lithium hexahydridoplatinate(IV) (Li2PtH6) (Fm-3m), (111) facet, 3.8 Å thin film by r²SCAN → ionization potential 6.51 eV
potassium tribromide (KBr3) (P-1), (110) facet, 10.9 Å thin film by mTASK → ionization potential 6.96 eV
lithium lutetium sulfide LiLuS2 (I4_1/amd), (101) facet, 9.5 Å thin film by r²SCAN → ionization potential 6.08 eV
cesium auride oxide (Cs3AuO) (P6_3/mmc), (10-10) facet, 20.1 Å thin film by HSE → ionization potential 3.55 eV
Tl2HSBr, (100) film, around 12 Å in thickness, indices relative to the ordered structure's axes, outermost Tl exchanged for Cs by HSE → ionization potential 4.59 eV
rubidium nickel chloride Rb2NiCl5 (I4mm), (100) facet, 10.5 Å thin film by HISS → ionization potential 8.09 eV
HgCu2SiS4 (I-42m), (100) facet, 5.4 Å thin film by HSE → ionization potential 6.41 eV
wurtzite LiBr (P63mc), (10-10) surface, 14.3 Å film by PBEsol+D3 → ionization potential 7.00 eV
LaSe2 (P21/c), (001) surface, 16.8 Å film by GGA-PBEsol → ionization potential 4.62 eV
cesium tantalum oxide Cs3TaO4 (I-42m), (100) facet, 15.3 Å thin film by HSE → ionization potential 5.46 eV
LiScSi2O6 (C2/c), (001) surface, 7.5 Å film by HSE → ionization potential 6.93 eV
diphosphorus trisulfide (P2S3) (Pmn2_1), sheet, 3 ML by r²SCAN → ionization potential 6.28 eV
perovskite gadolinium nickelate (Pnma), (100) facet, 5.5 Å thin film by HSE → ionization potential 6.86 eV
ordered MgSe0.25Te0.75 (R3m), (11-20) facet, 11.2 Å thin film by HSEsol → ionization potential 6.34 eV
Li3ClI2 (Imm2), (100) facet, 6.4 Å thin film by GGA-PBEsol → ionization potential 6.42 eV
Pb3SnS2Se2 (P4/mmm), (110) surface, 14.9 Å film by GGA-PBEsol → ionization potential 4.04 eV
CdS (P42/mnm), (100) surface, 10.6 Å film by DFT-LDA → ionization potential 6.14 eV; vs measured: CdS (P63mc): ionisation energy = 7.26 eV (photoemission)
HfTiS2Se2, sheet by GGA-PBEsol (remark: doubtful) → ionization potential 5.62 eV
SbAsTe3 (Pnma), sheet, 2 ML by TASK → ionization potential 4.69 eV
tin platinum selenide SnPt2Se6, In-on-Sn substitution (In_Sn) in a sheet, 1-in-4 replacement by HSE12s → ionization potential 6.29 eV
boron monoselenide (BSe) (Fmm2), sheet, 1 monolayer by r²SCAN+D3(BJ) → ionization potential 5.85 eV
NaBH3 (P-1), (110) facet, 11.2 Å thin film by r²SCAN+D3(BJ) → ionization potential 5.25 eV
silver bismuth fluoride AgBiF4 (P4/mmm), (101) facet, 6.5 Å thin film by GGA-PBEsol → ionization potential 6.16 eV
ordered Hf0.5Ti0.5S2 (C2/m), sheet, 3 ML by r²SCAN+rVV10 → ionization potential 6.40 eV